gamma′-trinickel aluminide, at 8 GPa
functional: LDA
remark: doubtful: the smearing may have much effect on the result
average DOS within approximately ±0.2 eV of the Fermi level: 1.100 states/eV per atom
average electron speed at the Fermi level: 2.194 10⁵ m/s
highest spin magnetic moment among all atomic sites: 0.001 μB
lab value: Ni3Al (cubic Cu3Au type (L1_2), Pm-3m) at ambient pressure: ordered moment 0.075 μB (for Ni, magnetisation)

fluorite-type titanium hydride
functional: rev-vdW-DF2
average DOS within approximately ±0.2 eV of the Fermi level: 0.581 states/eV per atom
average electron speed at the Fermi level: 1.910 10⁵ m/s

IrNiGeSi (space group Pm), -2.25% biaxial strain in the (001) plane, other dimensions held
functional: PBEsol
average DOS within approximately ±0.2 eV of the Fermi level: 0.334 states/eV per atom
elastic strain energy: 21.42 meV per atom
mean in-plane stress σ∥ (positive = tensile): -11.49 GPa

theta-tantalum nitride (space group P-6m2), +2.4% uniaxial strain along [1-100], other dimensions held
functional: vdW-DF
average DOS within approximately ±0.2 eV of the Fermi level: 0.029 states/eV per atom
elastic strain energy: 11.59 meV per atom
longitudinal stress in uniaxial tension (+) or compression (−): 13.49 GPa

SrBaRu2O6 (space group I-42m)
functional: LDA
average DOS within approximately ±0.2 eV of the Fermi level: 0.644 states/eV per atom
degree of spin polarisation around EF: -8.12 %
highest spin magnetic moment among all atomic sites: 1.010 μB

Au3CuSn4 (space group C2/m), +2% biaxial strain in the (001) plane
functional: TPSS
average DOS within approximately ±0.2 eV of the Fermi level: 0.344 states/eV per atom

Y2AlAs3 (space group P-6m2)
functional: PBE
average DOS within approximately ±0.2 eV of the Fermi level: 0.202 states/eV per atom

calcite-type vanadium borate, spins ferromagnetic
functional: PBE
average DOS within approximately ±0.2 eV of the Fermi level: 0.430 states/eV per atom
degree of spin polarisation around EF: 100 %
highest spin magnetic moment among all atomic sites: 1.866 μB